{"compound": "CoLa2O6Zr", "space_group": "P4/mmm", "method": "GGA-PBEsol", "D_calc [g/cc]": 6.936, "avg. NN distance rNN [Å]": 2.083, "length of lattice vector a [Å]": 3.995, "c-axis length [Å]": 7.860, "average nearest-neighbor distance at the 6-coordinate Zr site [Å]": 2.017}
{"compound": "C4Cr3Fe", "space_group": "Pmmm", "method": "PET-OMat-S (machine-learned potential)", "incompressibility [GPa]": 283}
{"compound": "GeO6Si2", "space_group": "C222", "system": "biaxially strained by -1.6% in the (001) plane", "method": "GGA-PBEsol", "cell volume per atom [Å³/atom]": 14.5}
{"compound": "Ge2SSe", "space_group": "Pmn2_1", "method": "GW (G0W0 from PBE)", "calculated VBM–CBM gap [eV]": 1.11, "expt.": "Ge2SSe (alloy, Pnma): band gap = 1.38 eV (polarised absorption and photoreflectance)"}
{"compound": "IrCo2NiAl4", "space_group": "Pmmm", "system": "-2.25% biaxial strain in the (001) plane", "method": "GGA-PBE", "magnetization M [μB/atom]": 0.06}
{"compound": "Ge3Se4Sn", "space_group": "C2/m", "method": "PET-OMAD-S (machine-learned potential)", "incompressibility [GPa]": 53}
{"compound": "AlAsGaN", "space_group": "P3m1", "system": "biaxially strained by -3% in the (0001) plane", "method": "r²SCAN", "strain component in the direction normal to (0001) [%]": 1.456}
{"compound": "Br2ClCsPb", "space_group": "P4/mmm", "method": "PBE+D3(BJ)", "harmonic mean of the directional hole effective masses [m_e]": 0.158}
{"compound": "BiGaSe2Te", "space_group": "R3m", "method": "PBE+D3(BJ)", "formation energy [eV/atom]": -0.31}
{"compound": "CoGa3", "space_group": "P4_2/mnm", "method": "PET-OMat-S (machine-learned potential)", "cell volume per atom [Å³/atom]": 16.0, "expt.": "volume = 15.60 Å³/atom (diffraction)"}
{"compound": "double perovskite CrFeLa2O6", "space_group": "R-3", "system": "[1-100] axis strained uniaxially by +3%", "method": "r²SCAN", "largest atomic spin magnetic moment [Bohr magnetons]": 4.016}
{"compound": "Sr4Fe6SbO12", "space_group": "Fmm2", "method": "PBE+U", "magnetization M [μB/atom]": 0.00}